{"compound": "Ag3CuS2", "space_group": "I4_1/a", "method": "DFT (r2SCAN)", "mean atomic volume [Å^3/atom]": 19.2, "experimental value": "Ag3CuS2 (I41/amd): volume = 18.41 Å³/atom (diffraction)"}
{"compound": "La3LiSe4", "space_group": "Pm-3m", "method": "DFT (PBEsol)", "modulus of rigidity [GPa]": 34, "modulus of elasticity in tension [GPa]": 87}
{"compound": "AsTeY2", "space_group": "R-3m", "method": "DFT (r2SCAN)", "bulk modulus K [GPa]": 72}
{"compound": "Tb2FeC4", "space_group": "Ibam", "method": "DFT (r2SCAN)", "remark": "4f moments left out", "maximum on-site magnetic moment [μ_B]": 0.60, "μ_0M [T]": 0.00, "absolute DOS spin polarization at E_F [%]": 0.00, "min(E_non-FM) − E_FM [meV per magnetic atom]": -147}
{"compound": "AgCdF3", "space_group": "R3c", "method": "r²SCAN+rVV10", "modulus of rigidity [GPa]": 12, "modulus of elasticity in tension [GPa]": 33}
{"compound": "Ge3LiSbTe5", "space_group": "R3m", "method": "hybrid DFT (HSE06)", "calculated E_g (direct) [eV]": 1.17, "calculated band gap including spin-orbit coupling [eV]": 0.72}
{"compound": "Al2GeO5", "space_group": "Pnnm", "method": "hybrid DFT (HSE06)", "total magnetic moment per atom [μ_B/atom]": 0.00}
{"compound": "antimony oxysulfide", "space_group": "P-1", "method": "HSE06+D3", "formation energy from the elements [eV atom⁻¹]": -0.64}